Compound & Symmetry & System & Method & Remark & Result \\
\hline
Ca2(PF6)2ClF & P-1 & - & PBEsol ΔSCF, scaled to measurement & - & lowest Ce³⁺ 4f–5d absorption energy 4.35 eV; emission energy Eem of the 5d → 4f transition of Ce³⁺ 4.16 eV \\
Ga impurity in Ag at 380 °C and −1.5 GPa & - & - & VASP (PBE) & positive pressure is hydrostatic tension & binding energy of the solute–vacancy pair 0.0820 eV; relaxation volume V_rel of the solute atom -2.29 Å³; diffusion activation energy Q_solute 1.43 eV; common logarithm of the diffusion constant of the solute in cm²/sec -13.12 \\
CeNi4In & F-43m & (100)-oriented surface & r2SCAN & - & vacuum work function 3.10 eV \\
CrB-type ThPt & - & (111)-oriented surface & PBE & - & surface energy σ 1.04 J m⁻² \\
GaAs–GaP alloy (50% GaP) doped with Mg to 10^18.5 cm⁻³, grown at 1000 °C, anion share 0.2 and a hydrogen partial pressure of 10^−2 bar, with a post-growth anneal at 500 °C & - & - & VASP (PBEsol with hybrid band edges) & - & log₁₀(p/cm⁻³) 18.47; log₁₀(solubility/cm⁻³) 18.65; supersaturation (μ − μ_sat) -0.0653 eV \\
TlBiO2(NO3)2 & Pba2 & - & HSE06 & - & calculated bandgap 2.45 eV \\
ZnTe–MgTe alloy (20% MgTe) doped with Li to 10^17 cm⁻³, grown at 800 °C, anion share 1 and a hydrogen partial pressure of 10^−1 bar, with a post-growth anneal at 500 °C & - & - & VASP (PBEsol with hybrid band edges) & - & log₁₀(solubility/cm⁻³) 20.77; supersaturation (μ − μ_sat) -0.796 eV \\
10^18.35 cm⁻³ As-doped CdTe from growth at 950 °C and anion share 0.42 & - & - & HSE (33% exact exchange) defect energies in mass action & - & log₁₀(p/cm⁻³) 17.95; log10 of the compensating charge concentration in cm⁻³ 16.59; supersaturation (μ − μ_sat) -0.258 eV \\
CoNiGa3 & P3m1 & - & r2SCAN & - & formation enthalpy -0.30 eV/atom \\
SrCaSiS4 & Pnma & - & r2SCAN & - & formation enthalpy -1.79 eV/atom \\
Sr2NiFeO6 & Fm-3m & - & r2SCAN+U & - & formation enthalpy -1.99 eV/atom \\
RuB2S3 & P6_322 & (11-21)-oriented surface & r2SCAN & - & surface energy σ 0.85 J m⁻² \\
MgInF3 & Pm-3m & (110) surface & r2SCAN+rVV10 & - & surface energy σ 0.56 J m⁻² \\
EuPtSi & P2_13 & (110)-oriented surface & RPBE & - & adsorption energy of atomic hydrogen at the GGA-RPBE level -0.43 eV; DFT-RPBE CH3 adsorption energy 0.53 eV; ΔE_H* − ΔE_CH3* from RPBE -0.96 eV \\
TlAl3P2S2 & P3m1 & - & HSE06 & - & calculated bandgap 1.17 eV \\
Co2P & Fm-3m & (111) surface, no spin & PBE & - & surface energy σ 1.89 J m⁻² \\
BaTh2N3 & P-3m1 & (01-13)-oriented surface & r2SCAN & - & surface energy σ 0.87 J m⁻² \\
Cs2SnO2 & P2_1/m & - & DD-r2SCANH with spin-orbit coupling & - & calculated bandgap 3.36 eV \\
HfSnO4 & Pmmm & - & r2SCAN+rVV10 & - & calculated bandgap 2.79 eV \\
HfPd2Au & I4/mmm & (112) surface & RPBE & - & adsorption energy of atomic carbon at the GGA-RPBE level 3.55 eV; adsorption energy of atomic oxygen at the GGA-RPBE level -0.49 eV; RPBE adsorption energy of C relative to that of O 4.04 eV \\
GaAs doped with beryllium (10^20.3 cm⁻³) and tellurium (10^18.2 cm⁻³) at a growth temperature of 900 °C and an anion share of 0.55 & - & - & VASP (PBEsol) & in holes, at the solubility limit & log10 doping limit (cm⁻³) 20.81 \\
H|Ge1Si1|H with 6×10¹² holes per cm² & - & - & our DFT code (LDA, rigid bands) & - & Stark shift of Eg 11 meV \\
Na4O(SO4) & I-4 & - & G0W0@r2SCAN (without spin-orbit coupling, for such light atoms) & - & calculated minimum direct band gap (G0W0+SOC) 4.34 eV; calculated difference between the direct and fundamental band gaps (G0W0+SOC) 0.00 eV \\
gamma-InSe & R3m & - & r2SCAN+rVV10 & - & interlayer slip barrier per unit area 1.47 meV Å⁻² \\
MgGe14MoO32 & Cmmm & - & r2SCAN+rVV10 & - & calculated bandgap 1.97 eV \\
beryllium ZIF whose ligands have F, Cl and Cl at positions 2, 4 and 5, respectively & - & - & PBE perturbation theory & - & refractive index (RI) 1.501 \\
ScRuGa3 & Pm-3m & - & r2SCAN & - & formation enthalpy -0.61 eV/atom \\
Pb6PtI14 & P-1 & - & rev-vdW-DF2 & - & crystallographic density Dx 6.10 g/cm3; E_hull (compound itself excluded from the hull) 39 meV atom⁻¹ \\
BaTaN2 & R-3m & (10-14)-oriented surface & PBE & - & vacuum work function 1.66 eV \\
MoS2:Nb (20% WS2, [Nb] = 10^20.05 cm⁻³, growth temperature 1100 °C, anion share 0.5) & - & - & VASP (PBEsol with hybrid band edges) & - & log₁₀(p/cm⁻³) 18.99; acceptor ionization energy 0.179 eV; log₁₀(solubility/cm⁻³) 20.44; supersaturation (μ − μ_sat) -0.315 eV \\
NbOI2 & C2 & - & HSE06+D3 & - & mean atomic volume 25.7 Å³ per atom \\
ScGaTe3 & P6_3/mcm & - & r2SCAN & - & net magnetic moment μ 0.00 μB per atom \\